Simulation summary

1. trigonal CdHgSSe in P3m1: PBE (remark: doubtful) elastic stiffness constant C44 12.21 GPa, Poisson's ratio (Voigt–Reuss–Hill average) 0.363, longitudinal wave velocity of the polycrystalline aggregate 3.253 km s⁻¹, shear sound speed (polycrystalline) 1.509 km s⁻¹, Debye characteristic temperature from elastic data 165.8 K
2. rhombohedral Hf₂Zr₂Ti₃N₇ in R3m: PET-OMAD-S (machine-learned potential) elastic stiffness constant C44 186.4 GPa, Poisson's ratio (Voigt–Reuss–Hill average) 0.256, longitudinal wave velocity of the polycrystalline aggregate 7.120 km s⁻¹, shear sound speed (polycrystalline) 4.079 km s⁻¹, Debye characteristic temperature from elastic data 614.0 K
3. trigonal EuGeN₂ in P3m1: PET-OMat-S (machine-learned potential) elastic stiffness constant C44 7.23 GPa
4. hexagonal TaWCo₆ in P6̄m2: MACE-MPA-0 (machine-learned potential) elastic stiffness constant C44 90.26 GPa
5. tetragonal Ni₅Pd₃ in I4/mmm: MEAM (force field) elastic stiffness constant C44 100.0 GPa
6. Mo4Se5Te3 in P3m1: PET-OMat-S+D3(BJ) (machine-learned potential) elastic stiffness constant C44 20.65 GPa, Poisson's ratio (Voigt–Reuss–Hill average) 0.218
7. trigonal HfSi₅C₆ in P3m1: SevenNet-0 (machine-learned potential) elastic stiffness constant C44 44.58 GPa, Poisson's ratio (Voigt–Reuss–Hill average) 0.329
8. W: rev-vdW-DF2 elastic stiffness constant C44 141.7 GPa, Poisson's ratio (Voigt–Reuss–Hill average) 0.297, longitudinal wave velocity of the polycrystalline aggregate 5.207 km s⁻¹, shear sound speed (polycrystalline) 2.798 km s⁻¹, Debye characteristic temperature from elastic data 370.5 K [expt.: C44 151.4 GPa (cubic, single crystal, 293 K), Poisson's ratio 0.284 (bcc), longitudinal speed of sound 5221 m/s, or 5.221 km/s (293 K, annealed), transverse speed of sound 2870 m/s (bcc), Debye temperature 384 K (bcc, 0 K, from elastic constants)]
9. rhombohedral Cd₃ZnSeTe₃ in R3m: PET-MAD-S 1.6 (machine-learned potential) elastic stiffness constant C44 10.35 GPa, Poisson's ratio (Voigt–Reuss–Hill average) 0.349, longitudinal wave velocity of the polycrystalline aggregate 3.265 km s⁻¹, shear sound speed (polycrystalline) 1.573 km s⁻¹, Debye characteristic temperature from elastic data 166.0 K
10. chalcopyrite AgGaSe2 in I-42d: MACE-MPA-0 (machine-learned potential) elastic stiffness constant C44 20.55 GPa, Poisson's ratio (Voigt–Reuss–Hill average) 0.347, longitudinal wave velocity of the polycrystalline aggregate 3.532 km s⁻¹, shear sound speed (polycrystalline) 1.710 km s⁻¹, Debye characteristic temperature from elastic data 193.5 K [expt.: C44 21.2 GPa (inelastic neutron scattering), Debye temperature 156 K (chalcopyrite)]
11. tetragonal VCu₂Ge in P4/mmm: SevenNet-l3i5 (machine-learned potential) elastic stiffness constant C44 59.17 GPa, Poisson's ratio (Voigt–Reuss–Hill average) 0.385
12. tetragonal Y₄Pd₄GaBi in P4/m: PET-OMAD-S (machine-learned potential) elastic stiffness constant C44 36.22 GPa
13. rhombohedral CrFe₃O₆ in R3: rigid-ion Morse (force field) elastic stiffness constant C44 122.7 GPa, Poisson's ratio (Voigt–Reuss–Hill average) 0.289, longitudinal wave velocity of the polycrystalline aggregate 8.367 km s⁻¹, shear sound speed (polycrystalline) 4.556 km s⁻¹, Debye characteristic temperature from elastic data 712.2 K
14. rhombohedral PbSi₆C₄Ge₃ in R3m: MACE-MPA-0 (machine-learned potential) (remark: doubtful: it relaxed to a cell whose proportions differ from the given one's by over 8%) elastic stiffness constant C44 14.73 GPa
15. rhombohedral Ga₇AlP₂As₆ in R3: PET-OMat-S+D3(BJ) (machine-learned potential) elastic stiffness constant C44 46.06 GPa, Poisson's ratio (Voigt–Reuss–Hill average) 0.228, theoretical Vickers hardness (Hv, empirical model) 6.891 GPa, longitudinal wave velocity of the polycrystalline aggregate 4.969 km s⁻¹, shear sound speed (polycrystalline) 2.950 km s⁻¹, Debye characteristic temperature from elastic data 356.4 K
16. Ir: PBE elastic stiffness constant C44 255.1 GPa, Poisson's ratio (Voigt–Reuss–Hill average) 0.246, longitudinal wave velocity of the polycrystalline aggregate 5.307 km s⁻¹, shear sound speed (polycrystalline) 3.081 km s⁻¹, Debye characteristic temperature from elastic data 417.0 K [expt.: C44 256 GPa (single crystal, 300 K), Poisson's ratio 0.26, longitudinal speed of sound 5.38 km/s (298 K), transverse speed of sound 3050 m/s, or 3.05 km/s (fcc), Debye temperature 425 K (fcc, 0 K)]